Computed values

compound  space group  case  functional  remark  result  expt.
monoclinic ordered Sr₀.₅Ca₀.₅LaPd₂As₂  C2/m, no. 12  -  PET-OMat-S (machine-learned potential)  -  mean atomic volume 23.0 Å³/atom  -
cubic IrRhIn₂ intermetallic  Fm3̄m, no. 225  -  HSE06  -  calculated bandgap energy 0.00 eV  -
orthorhombic Mg₂OS  Pmmn, no. 59  at 4 gigapascals  r²SCAN  -  lowest zone-center optical phonon frequency (negative if imaginary) 129.0 cm⁻¹; direction-averaged lattice contribution to the thermal conductivity at 300 K 11.94 W/(m·K); average lattice thermal conductivity of the isotopically pure crystal at 300 K 12.44 W/(m·K)  -
tetragonal CdY₂Ag intermetallic  P4/mmm, no. 123  cell parameters taken from MgY₂Ag  PBEsol  -  lowest zone-center optical phonon frequency (negative if imaginary) 75.00 cm⁻¹  -
orthorhombic In₃BP₃Sb  Amm2, no. 38  -  r²SCAN  without LO-TO splitting  highest phonon wavenumber at q = 0 (without LO–TO splitting) 582 cm⁻¹  -
cubic TiRu₂ intermetallic  Fd3̄m, no. 227  -  r²SCAN  -  E_f -0.18 eV/atom  -
tetragonal KTlH₂F₄  I422, no. 97  -  B3LYP  -  calculated smallest valence-to-conduction band gap at the same k-point 6.918 eV; Hill-averaged shear modulus GH 8.92 GPa; Young's modulus (Voigt–Reuss–Hill average) 23.87 GPa; stiffness matrix element C11 36.54 GPa; stiffness matrix element C12 24.38 GPa; stiffness matrix element C13 13.87 GPa  -
rhombohedral ScAlPAs  R3m, no. 160  (112̄0) in-plane biaxial strain of +1%  PBEsol  -  calculated smallest valence-to-conduction band gap at the same k-point 1.320 eV  -
hcp Au  P63/mmc  -  PBEsol  without LO-TO splitting  highest phonon wavenumber at q = 0 (without LO–TO splitting) 150 cm⁻¹  -
SrO2  C2/c  -  SevenNet-0 (machine-learned potential)  -  mean atomic volume 15.4 Å³/atom  SrO2 (I4/mmm): volume 13.76 Å³/atom (diffraction)
half-Heusler TiNiGe  F4̄3m, no. 216  -  LDA  -  stiffness matrix element C44 105.3 GPa; Voigt-Reuss-Hill Poisson ratio ν_VRH 0.267; polycrystalline longitudinal sound velocity 6.575 km/s; polycrystalline shear wave velocity 3.705 km/s; θD from elastic constants 507.3 K  -
hexagonal ordered CaSe₀.₅Te₀.₅  P6̄m2, no. 187  -  PBE0  -  calculated smallest valence-to-conduction band gap at the same k-point 3.860 eV  -